trigonal AlGa2N4Sc [P3m1] / OFR2 / heat of formation: -1.14 eV/atom
tetragonal Cu2V3 [I4/mmm] / r²SCAN+SOC / V/N: 12.5 Å³ per atom
monoclinic MgS4W [P2/c], -3% biaxial strain in the (100) plane / BLYP / strain energy per atom: 12.79 meV/atom / average in-plane stress (tensile positive): -3.140 GPa
NaYIn2I6 [R3] / r2SCAN meta-GGA / electron effective mass: 1.47 m_e
rhombohedral MgO2Zn [R3m], +2% biaxial strain in the (0001) plane / PET-MAD-S 1.6 (machine-learned potential) / average κL at 300 K: 37.42 W/(m·K) / phonon thermal conductivity perpendicular to the c-axis at 300 K: 42.66 W/(m·K) / c-axis κ_lat at 300 K: 26.93 W/(m·K) / average κL at 300 K (isotopically pure): 40.34 W/(m·K)
tetragonal Li2MgSe4Si [I-42m] / PET-OMAD-S (machine-learned potential) / elastic constant C44: 16.29 GPa / polycrystalline Poisson's ratio ν (Hill average): 0.323 / longitudinal wave velocity of the polycrystalline aggregate: 4.072 km s⁻¹ / S-wave velocity of the polycrystalline material: 2.082 km s⁻¹ / elastic Debye temperature θD: 244.0 K
hexagonal AgCs3O [P6_3/mmc] / EV93 / mean electronic dielectric constant ε∞: 4.748 / static refractive index n(0) averaged over directions: 2.179
tetragonal Al3Ba4Ga4Si [I-42m] / MACE-MPA-0 (machine-learned potential) / bulk modulus B: 28 GPa
trigonal HgTe2Zn [P3m1] / HSE06 hybrid DFT / calculated energy band gap: 0.82 eV
trigonal PbSe (lead selenide) [P3m1] / rSCAN / calculated Eg (direct): 1.581 eV; vs experimental value: PbSe (rocksalt, Fm-3m): smallest direct gap = 0.29 eV (300 K, direct)
cubic ScSe (scandium monoselenide) [F-43m] / GGA-PBEsol / density of states within about 0.2 eV of the Fermi energy: 0.662 states/eV per atom / average band velocity magnitude at EF: 4.165 10⁵ m/s / unscreened plasma energy averaged over polarisation directions: 3.450 eV / directionally averaged resistivity–mean free path product: 17.89 10⁻¹⁶ Ω m² / ΔE relative to P63/mmc: 445.6 meV/atom
2H-tantalum disulfide, +3% biaxial strain in the (0001) plane / HSE06+D3(BJ) / V/N: 18.9 Å³ per atom; vs experimental value: unstrained TaS2 (P63/mmc): volume = 19.18 Å³/atom (diffraction)
trigonal Al3In3PSb5 [P3m1] / GGA-PBEsol (remark: without LO-TO splitting) / highest-frequency Γ mode without LO–TO splitting: 406 cm^-1
tetragonal Fe2S4Sr [I4/m] / GGA-PBEsol / minimum optical phonon frequency ω_min at the Γ point (imaginary modes negative): -32.36 cm^-1
monoclinic Ga2S4Te [C2/m] / PET-MAD-S 1.6+D3(BJ) (machine-learned potential) / heat of formation: -0.63 eV/atom
cubic Ba2S6SnTi [Fm-3m] / GGA-PBEsol (remark: without LO-TO splitting) / highest-frequency Γ mode without LO–TO splitting: 412 cm^-1
rhombohedral Ge3Si2 [R3m] / HSE06 hybrid DFT / calculated Eg (direct): 1.358 eV
rhombohedral HfN2Sc2 [R-3m] / GGA-PBEsol / density: 7.095 g cm⁻³ / average nearest-neighbor distance ⟨dNN⟩: 2.205 Å / a-axis length: 3.193 Å / unit cell dimension c: 23.57 Å / average Hf-site bond length (6 nearest neighbors): 2.256 Å
cubic RuV7 [Im-3m] / r²SCAN+SOC / V/N: 13.2 Å³ per atom
SrAlGaB2O7 [R3], -3% biaxial strain in the (0001) plane / r²SCAN0 / calculated energy band gap: 7.21 eV
monoclinic PbS4Te2Zn5 [Cm] / GGA-PBEsol (remark: doubtful) / reciprocal of the direction-averaged inverse hole effective mass: 0.494 m_e
tetragonal Al2InLaN4 [I-4] / r2SCAN meta-GGA / heat of formation: -1.12 eV/atom
AgAuAl2O4 [P-3m1], 2 + 2 superlattice / GGA-PBEsol / electron effective mass: 0.59 m_e
rhombohedral CoMg2Zn3 [R-3m] / HISS / calculated energy band gap: 0.00 eV